Simulation summary

We ran PET-OMat-S (machine-learned potential) on orthorhombic GeSc2Se2Te2(010) (Imm2, No. 44) (5.7 Å film) and found that its surface energy is 0.1 J/m2.
When a gallium substitutional on tin (next to 4 S and 2 Se) in rhombohedral ordered SnS1.25Se0.75 (R3m, No. 160) (12.5% Ga) is calculated with r²SCAN, the length of lattice vector a is 7.369 Å, the unit-cell edge length c is 18.67 Å, the avg. dopant–NN distance (6 neighbors) is 2.544 Å and the relative change in mean atomic volume is -1.971 %.
We ran LDA on a slab model of the (010) surface of CoCuSi2 (about 12 Å thick (on the ordered crystal's own axes), with Li for the outermost Cu) and found that its work function φ is 2.7 eV.
Measurements on LiAlO2 (R-3m) find a = 2.8, c = 14.216 Å (powder, X-ray diffraction) and a density of 3.4 g/cm³ (α, theoretical density). When alpha-LiAlO2 (R-3m) is calculated with GGA-PBEsol, the length of lattice vector a is 2.802 Å, the unit-cell edge length c is 14.19 Å, the ρ is 3.403 g/cm^3, the mean NN distance is 1.961 Å and the min. internuclear distance is 1.915 Å.
When rhombohedral Zr4CN3 (R-3m, No. 166) is calculated with GGA-PBE, the length of lattice vector a is 3.271 Å, the unit-cell edge length c is 32.02 Å, the ρ is 7.032 g/cm^3, the mean NN distance is 2.302 Å and the min. internuclear distance is 2.299 Å.
When hexagonal CoPd(10-10) (P63/mmc, No. 194) (9.2 Å film) is calculated with MEAM (force field), the surface energy is 1.9 J/m2.
We ran r²SCAN on orthorhombic AgCuAl4 (Cmme, No. 67) and found that its electronic density of states near the Fermi level (within about 0.4 eV) is 0.306 states/eV per atom.
When a gallium substitutional on cadmium in rhombohedral ordered Mg0.5Cd0.5S (R-3m, No. 166) (1 in 7) is calculated with GGA-PBEsol, the substitutional energy is 0.6 eV.
Measurements on GeO2 (P42/mnm) find a volume of 9.21 Å³/atom (diffraction). We ran GGA-PBEsol on β-quartz GeO2 and found that its volume per atom is 16 Å^3/atom.
We ran GGA-PBEsol on N substituting for O (next to 3 Cd and 3 Zn) in MgCdZnO3 (P3m1) (1 in 12) and found that its length of lattice vector a is 3.094 Å, its unit-cell edge length c is 7.732 Å, its avg. dopant–NN distance (6 neighbors) is 2.215 Å and its relative change in mean atomic volume is 0.088 %.
We ran GGA-PBE on a phosphorus substitutional on sulfur in trigonal Cd6S3Te2Se (P31m, No. 157) (1 in 9) and found that its length of lattice vector a is 7.547 Å, its unit-cell edge length c is 7.249 Å, its avg. dopant–NN distance (4 neighbors) is 2.517 Å and its relative change in mean atomic volume is -0.211 %.
When orthorhombic ordered InSe0.5S0.5 (Pmn21, No. 31) is calculated with GGA-PBE (remark: without LO-TO splitting), the highest-frequency Γ mode without LO–TO splitting is 298 1/cm.